{"formula": "perovskite SnCaO3", "xc": "optB86b-vdW", "aggregate shear modulus [GPa]": 80.6, "polycrystalline elastic modulus E [GPa]": 206, "Poisson's ratio (polycrystalline average)": 0.275, "single-crystal elastic constant C11 [GPa]": 281, "single-crystal elastic constant C12 [GPa]": 94.2, "single-crystal elastic constant C13 [GPa]": 112, "experiment": "shear modulus 88 GPa (powder, ultrasonic interferometry)"}
{"formula": "α-TeO2", "xc": "RPBE", "electronic part of the relative permittivity (εel)": 4.85, "experiment": "electronic permittivity 5.38 (alpha, tetragonal paratellurite, single crystal, along c, 300 K, FT-IR reflectance)"}
{"formula": "D022 Al3V", "xc": "revPBE", "E_form [eV atom⁻¹]": -0.28, "experiment": "formation enthalpy -111 kJ/mol (at 298 K, by calorimetry)"}
{"formula": "CuCdSe2O6", "sg": "P21/c", "xc": "HSE06+D3", "average volume per atom [A^3/atom]": 13.8, "experiment": "volume 14.13 Å³/atom (293 K, diffraction)"}
{"formula": "BiTlTe2", "sg": "R-3m", "xc": "MS2", "E_form [eV atom⁻¹]": -0.27}
{"formula": "Na3Li(SO4)2·6H2O", "sg": "R3c", "xc": "HSE", "bulk modulus [GPa]": 31}
{"formula": "CsCl-type TlBr", "xc": "PBE0", "cell length a [Å]": 4.027, "experiment": "a = 3.978 Å (cubic)"}
{"formula": "Cu2BaGeS4", "sg": "P3121", "xc": "HSE06+D3", "average volume per atom [A^3/atom]": 20.9, "experiment": "Cu2BaGeS4 (P31): volume 21.65 Å³/atom (diffraction)"}
{"formula": "3C-SiC", "sg": "F-43m", "xc": "r2SCAN+D3", "bulk modulus [GPa]": 231, "experiment": "bulk modulus 210 GPa (cubic, 293 K, polycrystal average from single-crystal data)"}
{"formula": "Zr2Co", "sg": "I4/mcm", "xc": "DFT-LDA", "spin moment at the Zr site [Bohr magnetons]": 0.00, "spin moment at the Co site [Bohr magnetons]": 0.00}
{"formula": "AgTlCs2Br6", "sg": "Fm-3m", "xc": "LAK", "average volume per atom [A^3/atom]": 36.0}
{"formula": "ordoñezite (ZnSb2O6)", "xc": "MS2", "calculated min. direct gap [eV]": 1.22, "experiment": "band gap 3.31 eV (single crystal, 295 K, UV-vis absorption edge)"}
{"formula": "YCu2", "sg": "Imma", "xc": "GGA-PBE", "aggregate shear modulus [GPa]": 21.1, "polycrystalline elastic modulus E [GPa]": 58.2, "Poisson's ratio (polycrystalline average)": 0.380, "single-crystal elastic constant C11 [GPa]": 127, "single-crystal elastic constant C12 [GPa]": 57.3, "single-crystal elastic constant C13 [GPa]": 86.3}
{"formula": "Th3P4-type La3Se4", "xc": "SCAN", "magnetic moment per atom [μB per atom]": 0.00}
{"formula": "Li3BO3", "sg": "P21/c", "xc": "GGA-PBEsol", "remark": "of the electrons alone, at long wavelengths", "index of refraction": 1.64, "optical anisotropy Δn": 0.0765}
{"formula": "powellite (MoCaO4)", "xc": "PBE0", "remark": "the highest polar mode's", "frequency of the q = 0 transverse optical mode [1/cm]": 816}